DFT results

γ′-Ni3Al [Pm-3m] by PBE => density of electronic states g(E) within roughly 0.2 eV on either side of the Fermi level 1.004 states/eV per atom, mean carrier speed at the Fermi energy 2.243 10⁵ m/s, DOS spin polarization near E_F -24.14 %, highest spin magnetic moment among all atomic sites 0.170 μB [experiment: ordered moment = 0.075 μB (cubic Cu3Au type (L1_2), for Ni, magnetisation)]
NbSiC2 [P63mc] by PET-MAD-S 1.6 (machine-learned potential) => elastic modulus C44 66.29 GPa